Simulation summary

Within DFT (PBE), Re2SbO6 in C2/c is found to have a heat of formation of -1.5 eV/atom.
Within DFT (r2SCAN), CoFeSi2 in P2_1 is found to have a heat of formation of -0.4 eV/atom.
Within DFT (r2SCAN), Fe3Cr5S12 in P-3 is found to have a calculated bandgap energy of 0.3 eV.
Within DFT (r2SCAN), F5Mo2N in P4/mmm is found to have a calculated density of 3.90 g/cm3 and a cohesive energy of 4.82 eV/atom.
Within hybrid DFT (HSE06), AgCl5Li4 in I-4 is found to have a calculated Eg (direct) of 5.45 eV.
Within DFT (PBE), LaBiS3 in Pnma is found to have a V/N of 25 A^3/atom.
Within DFT (PBE), BLiO in Pnma is found to have a bulk modulus K of 154 GPa.
NaSiBO4 in Pc was studied in DFT (PBE), where its V/N equals 11 A^3/atom. When NaSiBO4 (P63) is measured, the volume is 10.25 Å³/atom (diffraction).
Within hybrid DFT (HSE06), Ag3RbSe2 in C2/m is found to have a calculated Eg (direct) of 0.86 eV.
Ta4V2Ni3Si3 in Amm2 was studied in DFT (r2SCAN) (remark: the magnetic order is undecided), where its maximum local magnetic moment equals 0.21 μB, its spontaneous magnetization equals 0.07 T, its unsigned degree of spin polarisation at EF equals 5 % and its min(E_non-FM) − EFM equals 0.0 meV per magnetic atom.
Li7O10SbSi2 in C2/m was studied in hybrid DFT (HSE06), where its calculated Eg (direct) equals 5.79 eV.
Within r2SCAN+rVV10, BrHSeSr in P6_3mc is found to have a heat of formation of -1.4 eV/atom.
NbTi in Cmmm was studied in DFT (r2SCAN), where its bulk modulus K equals 138 GPa.
Within DFT (r2SCAN), O6RuSr2Y in P1 is found to have a calculated density of 5.55 g/cm3, an E_hull (compound itself excluded from the hull) of 72 meV per atom and a cohesive energy of 5.77 eV/atom.
CMn2O6Pb in R-3 was studied in r2SCAN+rVV10, where its maximum local magnetic moment equals 4.13 μB and its spontaneous magnetization equals 0.00 T.
As3KZn4 in R-3m was studied in hybrid DFT (HSE06), where its calculated bandgap energy equals 0.7 eV.